DFT results

formula  space group  system  functional  bulk modulus [GPa]  observed
CdHgTe2  Pmc21, no. 26  -  r²SCAN+rVV10  43  -
Bi2Te3  P63/mmc  no spin  r²SCAN+rVV10  28  Bi2Te3 (alpha, rhombohedral tetradymite, R-3m): bulk modulus = 32.5 GPa
Cs3IO  P63/mmc, no. 194  -  r²SCAN+rVV10  13  -
InNa2Sb  Fm-3m, no. 225  -  r²SCAN  28  -
Zr2O3 (dizirconium trioxide)  P-4m2, no. 115  -  GGA-PBE  229  -
BaCF2MnO3  P63/m, no. 176  -  r²SCAN+rVV10  73  -
Bi2Mg2Sr  P-3m1, no. 164  -  r²SCAN+rVV10  38  -
Be5ZnZr3  Amm2, no. 38  -  r²SCAN  122  -
NiGe (nickel monogermanide)  P4/nmm, no. 129  -  r²SCAN  150  -
ZnGa2Se4 (zinc selenogallate)  P-42m, no. 111  -  r²SCAN+rVV10  52  ZnGa2Se4 (defect stannite, I-42m): bulk modulus = 47 GPa (powder, 300 K, high-pressure X-ray diffraction)
LuCo2GeSi  P4/nmm  -  r²SCAN  156  -
GaSnTi6  P-3m1, no. 164  -  GGA-PBE  117  -
Al2EuTe4  I422, no. 97  -  r²SCAN  27  -
MoN3V2  P63/mmc, no. 194  -  GGA-PBE  340  -
Au2K  Fd-3m, no. 227  -  r²SCAN  66  -
K3O10Sc3Zr2  C2/m, no. 12  -  r²SCAN+rVV10  86  -
CoCsO2  Cmcm, no. 63  -  r²SCAN+rVV10  38  -
MoN3Ta2  P63/mmc, no. 194  -  GGA-PBE  338  -
VO (vanadium(II) oxide)  Pmmn, no. 59  -  r²SCAN  187  -
As2BeCa  P21/m, no. 11  -  r²SCAN  62  -
layered lithium chromite  R-3m, no. 166  -  r²SCAN+U  138  bulk modulus = 161 GPa
SmTaO4 (samarium orthotantalate)  Cmc21, no. 36  -  r²SCAN+rVV10  133  -
CuOSeY  P4/nmm, no. 129  -  r²SCAN+rVV10  95  -
Au5Mg4Sn4  P-43m, no. 215  -  GGA-PBE  67  -
Pb2O(SeO4)  C2/m  -  r²SCAN+rVV10  48  -
tetragonal sodium tetrahydroaluminate  -  -  GGA-PBE  18  -
CuHg2Pd4Sn  P4/mmm, no. 123  -  r²SCAN  137  -
BaMgTl  P63/mmc, no. 194  -  r²SCAN  25  -
As2Cr4ReV  P-4m2, no. 115  -  GGA-PBE  234  -
Nb3W17  R3m, no. 160  -  r²SCAN  298  -
β-dinickel diphosphate  -  -  r²SCAN+U  150  -
spinel trinickel tetraselenide  -  -  r²SCAN  88  -